Simulation summary

SbSI (Pnma) by HSE06@PBE -> theoretical band gap 2.2 eV; vs lab value: band gap 1.89 eV (paraelectric orthorhombic Pnma, single crystal, 300 K, optical absorption spectroscopy)
Mg8S5Se3 (P3m1) by WC -> formation energy -1.4 eV/atom
CaAl2ZrO6 (P4/mmm) by DFT-PBEsol -> formation energy -3.0 eV/atom
HfCoGe2Si2 (R3m), -1% biaxial strain in the (11-20) plane by PET-MAD-S 1.6 (machine-learned potential) -> volume 16 Å³/atom
HfNbSe4, two-dimensional crystal by DFT (r2SCAN) -> density of states within about 0.2 eV of the Fermi level 0.370 states/eV per atom
GaAlBAs3 (P63mc) by PBE+D3(BJ) -> theoretical band gap 0.0 eV
tetradymite-type Sb2SeTe2 (R-3m), +2% biaxial strain in the (0001) plane by PBE+D3(BJ) -> energy relative to the unstrained cell 5.522 meV/atom, mean in-plane stress, positive in tension 1.469 GPa
Ta2NbWCo12 (I4/mmm), +1.6% biaxial strain in the (001) plane by rev-vdW-DF2 -> density of states within about 0.4 eV of the Fermi level 0.995 states/eV per atom
In2Ga3Al3N8 (Pm) by PET-OMAD-S (machine-learned potential) -> formation energy -0.7 eV/atom
Heusler TaRu2Al (Fm-3m) by DFT (LDA) -> lowest optical phonon at the zone centre (negative if imaginary) 177.7 cm⁻¹
ZrTa2 (I4/mmm), -1.5% uniaxial strain along [001] by DFT-PBEsol -> density of states within about 0.2 eV of the Fermi level 1.306 states/eV per atom, mean Fermi velocity 3.629 10⁵ m/s, energy relative to the unstrained cell 1.896 meV/atom, uniaxial stress, positive in tension -2.070 GPa
2H beta-GaSe, +2.4% biaxial strain in the (0001) plane by DFT-PBEsol -> theoretical smallest direct gap 0.232 eV; vs lab value: unstrained GaSe (P63/mmc): smallest direct gap 1.97 eV (powder, diffuse reflectance)